Computed values

At the r2SCAN meta-GGA level, the (110) surface plane of marcasite-type ruthenium diarsenide in Pnnm shows an E_surf of 1.59 J/m2.

According to isotropic Eliashberg theory in r2SCAN, Sc3C2O in P-3m1 (spin-orbit: if heavy) has a superconducting critical temperature Tc (isotropic Migdal–Eliashberg, r2SCAN, with any spin–orbit coupling correction) of 0.0 K.

At the r2SCAN with independent particles and HSE06's gap, where absorption reaches 1 per μm level, Ga2GeTe in I-42d (gap: HSE06, wavelength: 1550, thickness: 500) shows a threshold energy hν for an absorption coefficient of 1 per micron of 1.18 eV.

According to r2SCAN meta-GGA, the (10-11) surface of Ti3GaC2 in P63/mmc has an E_surf of 2.30 J/m2.

According to r2SCAN meta-GGA, Mg4TiN4 in P-1 has a theoretical band gap of 2.23 eV.

At the r2SCAN meta-GGA level, Ba2TiNb4O9 in P4/mmm shows a magnetization M of 0.00 Bohr magnetons per atom.

According to r2SCAN+rVV10, MgGeP2 in I-42d has a pressure derivative of the average refractive index (dn/dP) of -7.01 10⁻³ per GPa, a largest stress-optical coefficient of 32.7 per TPa, a maximum acousto-optic figure of merit M2 for longitudinal waves of 15.33 10⁻¹⁵ s³/kg and a largest Brillouin scattering figure of merit n⁷p²/ρv of 70.2 10⁻⁹ m² s/kg.

According to r2SCAN meta-GGA, MgSnTeO6 in P312 has a theoretical minimum vertical gap between the valence and conduction bands of 1.82 eV.

At the r2SCAN meta-GGA level, the (211) surface of Ru3Sn4Sb3 in Im-3m shows an E_surf of 0.97 J/m2.

At the DFT-LDA level, MgRhB4 in Cmmm shows a formation energy from the elements of -0.23 eV/atom.

As measured, OsSi (P213) has a volume of 13.22 Å³/atom (diffraction). At the r2SCAN, at 300 K with vibrations level, B20 osmium monosilicide shows a phonon-corrected volume V at 300 K from the r2SCAN meta-GGA of 13.53 Å3/atom.

According to r2SCAN meta-GGA, the (321) surface plane of Nb6IrAl in Pm-3 has an E_surf of 2.58 J/m2.

According to r2SCAN meta-GGA, Ga2Al4S9 in Cmc21 has a B0 of 33 GPa.

At the HSE06 hybrid DFT level, MgAl2GeAs4 in Pmn21 shows a theoretical band gap of 1.68 eV.

According to r2SCAN meta-GGA, Mg6Pd3Sn in P-3m1 has a lowest principal value of ρe-ph at 300 K from the r2SCAN functional of 11.76 μΩ-cm.

At the r2SCAN meta-GGA level, Lu2Ta3N4 in P63/mmc shows a B0 of 258 GPa.

At the DFT (PBEsol) level, the (103) surface of Sc2GaGeO2 in P4/mmm shows an E_surf of 0.91 J/m2.

According to r2SCAN meta-GGA, Zr5NCl3 in P-3m1 has a magnetization M of 0.00 Bohr magnetons per atom.

According to r2SCAN+U, BiMnTiO5 in Pbam has a B0 of 128 GPa.

According to phonons alone in PBEsol, at 300 K, TiVRe2 in Fm-3m has an electron mean free path at 300 K of 13.2 nm.

According to r2SCAN, harmonic, TiNi8Ga3 in P2/m has a lowest optical phonon frequency ω_opt(Γ) in r2SCAN (< 0 if imaginary) of 90 cm^-1, a r2SCAN frequency of the highest-lying Γ phonon before the LO-TO correction of 291 cm^-1, a minimum r2SCAN phonon frequency at cell-doubling zone-boundary points (negative if imaginary) of 49 cm^-1, a r2SCAN most negative phonon frequency (0 if no imaginary modes) of 0 cm^-1, a maximum phonon energy ħω_max (r²SCAN) of 297 cm^-1 and an average phonon frequency (r2SCAN) of 195 cm^-1.

According to r2SCAN meta-GGA, Zn2Pt2SnO8 in Pnnm has a theoretical band gap of 1.58 eV.

At the r2SCAN meta-GGA level, Tm4PtAl in F-43m shows a density of 10.09 g/cm3, a ΔE vs. competing phases of -14 meV atom⁻¹ and an electronic density of states at the Fermi level N(EF) of 0.86 per eV per atom.

At the Boltzmann equation in r2SCAN level, CaMnGe in P4/nmm shows a coherence fraction κC/(κP + κC) at 300 K from r2SCAN BTE calculations of 1.43 % and an average phonon linewidth-to-frequency ratio at 300 K from the Boltzmann transport equation with r2SCAN of 0.58 %.